CsHg(NO3)Cl2 (P63/mmc): theory against experiment

Band gap
- calculated, DFT-r2SCAN: 3.45 eV
- calculated, G0W0@r²SCAN: 6.17 eV
- calculated, CAM-B3LYP: 8.35 eV
- calculated, optB88-vdW: 3.08 eV
- calculated, WC: 2.78 eV
- calculated, mTASK: 4.38 eV
- calculated, r²SCAN+rVV10: 3.60 eV
- calculated, LAK: 3.59 eV
- calculated, HSE12s: 5.29 eV
- calculated, DFT-PBEsol: 2.91 eV
- calculated, DFT-HSE06: 4.88 eV
- calculated, GW (G0W0@r²SCAN): 6.07 eV
- experiment: 3.1 eV